Crystal  Space group  Case  Theory  Remark  Result  lab value
LiTlS  P4/nmm, tetragonal  -  vdW-DF2  -  Debye characteristic temperature from elastic data 132.6 K  -
TaNbGe2Si2  C2/m, monoclinic  -  DFT (PBEsol)  -  volume 15 A^3/atom  -
Ga4Te3Se  P3m1, trigonal  at 6 GPa  rVV10  -  computed band-gap energy 0.0 eV  -
GaAl4As3P2  R3m, rhombohedral  -  DFT (PBEsol)  -  speed of sound (shear waves, polycrystal) 3.476 km/s; Debye characteristic temperature from elastic data 412.0 K  -
HfTaCd  P4/nmm  -  DFT (r2SCAN)  -  density ρ 12.90 g/cc; ⟨dNN⟩ 2.905 angstrom; unit cell dimension a 3.369 angstrom; unit-cell parameter c 10.70 angstrom; mean Cd-site bond distance (CN = 14) 3.230 angstrom  -
Cs2NaAlBr6  Fm-3m, cubic  -  DFT (r2SCAN)  -  static εr 7  -
Ni5Al3  Cmmm  +1% biaxial strain in the (100) plane  OFR2  -  computed band-gap energy 0.0 eV  -
Ge5Si  I-4m2  +1.6% biaxial strain in the (001) plane  Tersoff (force field)  -  volume 23 A^3/atom  -
SrCaSb  I4/mmm, tetragonal  at 8 GPa  vdW-DF-C09  without LO-TO splitting  maximum zone-center phonon frequency (no LO-TO splitting) 249 cm-1  -
CaCu2Si2N  I4/mmm, tetragonal  -  MS-PBEl  -  DOS near EF (about ±0.2 eV) 0.267 states/eV per atom  -
BaInN  P4/nmm  -  TM  -  volume 23 A^3/atom  -
SrIrZn  Imma, orthorhombic  -  hybrid DFT (HSE06)  -  computed band-gap energy 0.0 eV  -
Sc4Co  I4/m  -  DFT (PBEsol)  without LO-TO splitting  maximum zone-center phonon frequency (no LO-TO splitting) 239 cm-1  -
Mo4S7Te  R3m  -  PET-OMat-S (machine-learned potential)  -  GH 24.17 GPa; Young's modulus (Voigt–Reuss–Hill average) 64.39 GPa; single-crystal elastic constant C11 91.27 GPa; single-crystal elastic constant C12 46.98 GPa; single-crystal elastic constant C13 47.25 GPa; single-crystal elastic constant C33 111.1 GPa  -
Sr2MnO2Cl2  I4/mmm, tetragonal  +0.8% uniaxial strain along [001]  DFT (r2SCAN)  -  unit cell dimension a 4.148 angstrom; unit-cell parameter c 15.26 angstrom; density ρ 4.214 g/cc; ⟨dNN⟩ 2.437 angstrom; distance from manganese to the closest atom in its first coordination shell 2.074 angstrom; maximum first-shell Mn–neighbour separation r_max 2.074 angstrom  unstrained Sr2MnO2Cl2 (I4/mmm): a = 4.097, c = 14.994 Å (295 K, synchrotron powder XRD)
beta-HgS  F-43m  +1.2% shear strain between [110] and [001]  hybrid DFT (HSE06)  -  computed minimum vertical band gap 0.337 eV  HgS (F-43m): optical gap 0.54 eV (film, absorption edge from transmission and reflection)
CoBi2O6  P-31m, trigonal  +0.8% uniaxial strain along [0001]  SevenNet-l3i5 (machine-learned potential)  -  volume 13 A^3/atom  -
In2AlN2As  P3m1, trigonal  on the lattice of In2AlN2P  PET-OMat-S (machine-learned potential)  without LO-TO splitting  maximum zone-center phonon frequency (no LO-TO splitting) 725 cm-1  -
K2NaBr3  Immm  -  vdW-DF  -  hole eff. mass (directional harmonic avg.) 1.443 mₑ; GH 9.77 GPa; Young's modulus (Voigt–Reuss–Hill average) 24.86 GPa; largest normal-mode wavenumber at the simulation cell's Brillouin-zone center 162.2 cm-1; isotropic Poisson ratio (VRH) 0.273; longitudinal sound velocity vl (polycrystalline) 3.389 km/s  -
GaAl2N2P  Cm, monoclinic  +2.4% biaxial strain in the (100) plane  DFT (r2SCAN)  -  computed band-gap energy 0.8 eV  -
Cs2RbInF6  Fm-3m, cubic  -  DFT (PBEsol)  -  volume 21 A^3/atom  -
TaRu5  P-62m, hexagonal  -  DFT (r2SCAN)  -  density ρ 13.38 g/cc; ⟨dNN⟩ 2.682 angstrom; unit cell dimension a 4.756 angstrom; unit-cell parameter c 4.347 angstrom; mean Ta-site bond distance (CN = 12) 2.737 angstrom  -
CuGaTe2 (copper gallium ditelluride)  R-3m, rhombohedral  -  DFT (PBEsol)  -  product of resistivity and electron mean free path in the ab plane 9.458 10⁻¹⁶ Ω m²; ρ0 × λ (∥ c) 9.271 10⁻¹⁶ Ω m²  -
delafossite silver indium oxide  -  +2% uniaxial strain along [11-20]  DFT (r2SCAN)  -  computed minimum vertical band gap 1.465 eV  unstrained AgInO2 (3-layer polytype, R-3m): smallest direct gap 3.0 eV (powder, diffuse reflectance)